First-principles data

Within r2SCAN+rVV10, normal spinel magnesium indium sulfide is found to have a mean atomic volume of 22.3 Å³/atom. In the lab, it shows a volume of 21.80 Å³/atom (diffraction). Within HSEsol, KMgP (P4/nmm) is found to have a mean atomic volume of 24.4 Å³/atom. Within DFT (r2SCAN), CePt4Al4 (I4/mmm) is found to have a mean atomic volume of 17.2 Å³/atom. Na5Fe2OsO8 (#2) was studied in DFT (r2SCAN), where its mean atomic volume equals 10.9 Å³/atom. TlAgHg2S4 (I-4) was studied in r2SCAN+rVV10, where its mean atomic volume equals 25.4 Å³/atom. PrTaO4 (P2/c) was studied in DFT (r2SCAN), where its mean atomic volume equals 13.5 Å³/atom. Mg3TeO6 (R-3) was studied in r2SCAN+rVV10, where its mean atomic volume equals 10.9 Å³/atom. Within optB86b-vdW, LiHCl2 (#8) is found to have a mean atomic volume of 19.4 Å³/atom. Within DFT (PBE), calcium sulfate (#180) is found to have a mean atomic volume of 15.3 Å³/atom. In experiments on CaSO4 (P6222), the volume is 14.73 Å³/atom (diffraction). RhGe3P3 (#8) was studied in DFT (r2SCAN), where its mean atomic volume equals 17.9 Å³/atom. Within DFT (r2SCAN), SnMo6Se2S6 (#148) is found to have a mean atomic volume of 19.5 Å³/atom. UFe2Si2 (#139) (no spin) was studied in DFT (r2SCAN), where its mean atomic volume equals 14.2 Å³/atom. Within DFT (r2SCAN), Ti2Ni3Be (P63/mmc) is found to have a mean atomic volume of 11.8 Å³/atom. FeGe2Te3 (#8) was studied in DFT (r2SCAN), where its mean atomic volume equals 26.1 Å³/atom. LiHC2O4·H2O (#1) was studied in r2SCAN+rVV10, where its mean atomic volume equals 8.8 Å³/atom. Within vdW-DF3-opt2, La3Th2Te4I2 (#166) is found to have a mean atomic volume of 34.4 Å³/atom. Within r2SCAN+U, CaNiO3 (P-1) is found to have a mean atomic volume of 11.1 Å³/atom. KCaBiI6 (#5) was studied in DFT (r2SCAN), where its mean atomic volume equals 49.0 Å³/atom. Within DFT (r2SCAN), Nb3Ni7B2 (#166) is found to have a mean atomic volume of 11.4 Å³/atom. BaCo(CO3)2 (R-3) was studied in DFT (r2SCAN), where its mean atomic volume equals 12.3 Å³/atom. CsV(SO4)2 (#147) was studied in r2SCAN+U, where its mean atomic volume equals 15.3 Å³/atom. CeCu3Ru4O12 (#204) was studied in r2SCAN+U, where its mean atomic volume equals 10.4 Å³/atom. Within DFT (PBE), PbBiO2Cl (#63) is found to have a mean atomic volume of 20.6 Å³/atom. When PbBiO2Cl (Cmcm) is measured, the volume is 19.49 Å³/atom (diffraction). Within hybrid DFT (HSE06), LiBeF3 (Ibam) is found to have a mean atomic volume of 12.3 Å³/atom.